First-principles data

AsNbOs (F-43m) | mTASK | calculated minimum vertical band gap 2.054 eV
rock salt gallium mononitride (Fm-3m), +1% uniaxial strain along [001] | HSE06 | calculated minimum vertical band gap 3.965 eV [observed: unstrained GaN (hexagonal, P63mc): band gap 3.44 eV (298 K)]
2H-elemental silicon, +3% biaxial strain in the (10-10) plane | QSGW | calculated minimum vertical band gap 1.686 eV [observed: Si (Fd-3m): smallest direct gap 3.29 eV (at 300 K, by electroreflectance, on a single crystal)]
KLaO2 (R-3m), at 5 GPa | PBE0@PBE | calculated minimum vertical band gap 6.031 eV
stannite-type CZSiS | RS-DDH | calculated minimum vertical band gap 2.518 eV [observed: Cu2ZnSiS4 (wurtz-stannite, Pmn21): smallest direct gap 3.32 eV (300 K)]
BaFPSr (P4/nmm) | r2SCANh | calculated minimum vertical band gap 2.353 eV
BaIn2O4 (P6322) | r2SCANh+SOC | calculated minimum vertical band gap 2.635 eV [observed: BaIn2O4 (monoclinic, P21/c): band gap 2.8 eV (powder, diffuse reflectance)]
Rb2SnTe4Zn (I-42m), on the lattice of Rb2ZnGeTe4 | MS2 | calculated minimum vertical band gap 1.479 eV
ordered Al0.2Ga0.8P0.8Sb0.2 (R3m) | r2SCAN0 | calculated minimum vertical band gap 1.418 eV
scandium orthotantalate (I41/a) | PBEsol | calculated minimum vertical band gap 4.119 eV
Al2GeS (I-42d) | HSE06 | calculated minimum vertical band gap 2.143 eV | directional harmonic mean hole mass ⟨1/mh*⟩⁻¹ 0.537 mₑ
AlS3Si (P-31m) | HSE06+D3 | calculated minimum vertical band gap 3.423 eV
CsBaN3O6 (R3) | r2SCAN0+SOC | calculated minimum vertical band gap 5.517 eV
Mg2P2Sr (P-3m1) | TASK | calculated minimum vertical band gap 3.335 eV
Cd2S2Se2Ti (Fmm2) | r²SCAN | calculated minimum vertical band gap 1.928 eV
calcium titanate-type magnesium aluminium oxide, +0.5% uniaxial strain along [001] | HSE06 | calculated minimum vertical band gap 7.080 eV
ordered Sn0.125Si0.875 (Cm), -1.6% biaxial strain in the (001) plane | HSE06 | calculated minimum vertical band gap 1.060 eV | strain energy 6.475 meV atom⁻¹ | average in-plane stress (tensile positive) -3.045 GPa
ordered Mg0.4Cd0.2Zn0.4Se (I-4m2) | OFR2 | calculated minimum vertical band gap 1.666 eV
MgLi2SnSe3Te (Cm) | mTASK | calculated minimum vertical band gap 2.476 eV
Ba2MgS3 (P-3m1) | LDA | calculated minimum vertical band gap 2.310 eV
ordered PbSe0.25Te0.75 (P4/mmm), -3% biaxial strain in the (110) plane | mTASK | calculated minimum vertical band gap 1.065 eV
Li4OBr2 (I4/mmm), +0.75% uniaxial strain along [110] | PBEsol | calculated minimum vertical band gap 4.754 eV
I6K2TlY (R3) | HISS | calculated minimum vertical band gap 4.381 eV
aluminum monophosphide (P42/mnm), -1.5% uniaxial strain along [001] | GW (G0W0@r2SCAN) | calculated minimum vertical band gap 3.151 eV [observed: unstrained AlP (zincblende, F-43m): smallest direct gap 3.63 eV (4 K, optical)]